DFT results

Crystal, Space group, Case, Theory, Remark, Result, lab value
CaPdPtGa2, I-4m2, -, PBEsol, -, min. optical phonon freq. at Γ (imag. as negative) 110.0 1/cm; basal-plane resistivity due to electron-phonon scattering at 300 K 22.36 μΩ cm; e-ph resistivity at 300 K (I ∥ c) 14.34 μΩ cm; e-ph coupling constant 0.344; mean free path le of conduction electrons at 300 K 8.500 nm, -
YHBrI, R3m, -, TASK, -, me* 1.31 m_0, -
α-AuO2F6, -, at 4 GPa, HSE06+D3(BJ), -, net magnetic moment μ 0.1 μB per atom, -
half-Heusler NaZnSb, F-43m, -, r2SCAN, -, a-axis lattice constant 6.515 angstrom; theoretical density 5.048 g/cm^3; mean nearest-neighbour (NN) spacing 2.821 angstrom, -
hcp Ru, P63/mmc, -, LDA, -, density of states within about 0.2 eV of the Fermi energy 0.761 states/eV per atom; mean Fermi speed 6.815 10⁵ m/s, -
CoGe, Pnma, on the lattice of CoSi, CHGNet 0.3.0 (machine-learned potential), -, highest phonon frequency at q = 0 for the cell used in the calculation 338.1 1/cm, -
ordered CaGe0.5Si0.5, Amm2, -, r2SCAN, -, heat of formation -0.7 eV atom⁻¹, -
TiMnCoSn, F-43m, +1.5% biaxial strain in the (001) plane, HISS, without LO-TO splitting, top zone-centre optical mode 303 1/cm, -
K2SF6, Fm-3m, -, PET-MAD-S 1.6 (machine-learned potential), -, average volume per atom 15 Å³/atom, -
TiCoGe, P-62m, +3.6% biaxial strain in the (0001) plane, LDA, -, spin polarisation of the electronic states near the Fermi level -0.35 %; maximum local spin moment 0.499 Bohr magnetons; strain energy 18.23 meV atom⁻¹; average in-plane stress (tensile positive) 6.102 GPa, -
Ta2CrCo, Fm-3m, on the lattice of Ta2CrRu, GAM, without LO-TO splitting, top zone-centre optical mode 257 1/cm, -
Rb3OI, Pm-3m, -, r2SCAN, -, average volume per atom 35 Å³/atom, -
Hf3TaN4, P-6m2, -, r2SCAN, -, basal-plane resistivity due to electron-phonon scattering at 300 K 103.7 μΩ cm; e-ph resistivity at 300 K (I ∥ c) 17.12 μΩ cm; e-ph coupling constant 0.619; mean free path le of conduction electrons at 300 K 4.468 nm, -
anatase TiO2, I41/amd, -, PBEsol, doubtful, lattice thermal conductivity parallel to c (300 K) 6.067 W/mK, "TiO2 (I41/amd): thermal conductivity = 4.3 W/(m K) (film, 345 nm, along c, 295 K, time-domain thermoreflectance)"
PbBiO2I, I4mm, -, PBEsol, -, median ħω of optical transitions 4.878 eV, -
Cu2SnTe3, Imm2, +3% biaxial strain in the (010) plane, AM05, -, density of states within about 0.2 eV of the Fermi energy 0.179 states/eV per atom, -
Zn6S5Te, Cm, +2% uniaxial strain along [010], PBEsol, -, average volume per atom 21 Å³/atom, -
YCu3Ge, P4mm, -, AM05, -, average volume per atom 16 Å³/atom, -
CSi4, I-4m2, -, HSE06, -, min. optical phonon freq. at Γ (imag. as negative) 114.5 1/cm, -
Y2ErAuZn2, P-3m1, -, HSE12, -, computed Eg 0.0 eV, -
CdPt2Si2, C2/m, -, r2SCAN, -, density of states within about 0.2 eV of the Fermi energy 0.306 states/eV per atom, -
BaCa2I5Br, Cm, -, HSE06, doubtful: it includes the strain energy of another functional's geometry, "energy of mixing ΔE_mix (reference states: BaCa2Br6 and BaCa2I6, both in space group P-31m) 2.331 meV atom⁻¹", -
CdIn2SiO6, R-3, -, SevenNet-l3i5 (machine-learned potential), -, heat of formation -1.7 eV atom⁻¹, -
rock-salt TiC, Fm-3m, -0.75% uniaxial strain along [001], r2SCAN, -, theoretical density 4.928 g/cm^3; mean nearest-neighbour (NN) spacing 2.148 angstrom; shortest C nearest-neighbour distance 2.148 angstrom; largest C–ligand distance in the first coordination shell 2.167 angstrom; mean transverse strain ε_trans 0.156 %, unstrained TiC (Fm-3m): density = 4.902 g/cm³ (pycnometer)
AlBNP, Pmc21, "+3% biaxial strain in the (100) plane, other dimensions held", r2SCAN, -, strain energy 25.58 meV atom⁻¹; average in-plane stress (tensile positive) 11.21 GPa, -
CaYB2O6, R-3, -, HSE06, -, stiffness matrix element C44 42.17 GPa; Poisson's ratio (Voigt–Reuss–Hill average) 0.319; polycrystalline longitudinal elastic wave velocity vl 6.787 km s⁻¹; S-wave velocity of the polycrystalline material 3.498 km s⁻¹; Debye temperature ΘD from the average sound velocity 504.4 K, -
MgZrSiO5, Cc, -, r2SCAN, -, mean distance d_avg of the 6 nearest atoms from the Zr site 2.097 angstrom, -
ordered Sn0.75Ge0.25S, Pm, -, DD-r2SCANH, -, computed Eg 1.2 eV, "Sn0.75Ge0.25S (Pnma): band gap = 1.27 eV (nanostructure, diffuse reflectance)"
K2CaCdP2, P-4m2, -, HSEsol, -, computed minimum direct energy gap 1.668 eV, -
Ba2PtH4, I4/mmm, -, PET-OMat-S (machine-learned potential), -, G_VRH 11.04 GPa; modulus of elasticity (Hill average) 29.94 GPa; stiffness matrix element C11 65.15 GPa; stiffness matrix element C12 19.31 GPa; stiffness matrix element C13 23.37 GPa; stiffness matrix element C33 49.80 GPa, -
Si, Ia-3, at 6 GPa, GFN1-xTB (tight binding), without LO-TO splitting, top zone-centre optical mode 458 1/cm, Si (Fd-3m) at ambient pressure: highest zone-centre phonon = 520 cm⁻¹ (Raman scattering)
PbCdSTe, R3m, -, PBEsol, -, bulk elastic modulus 26 GPa, -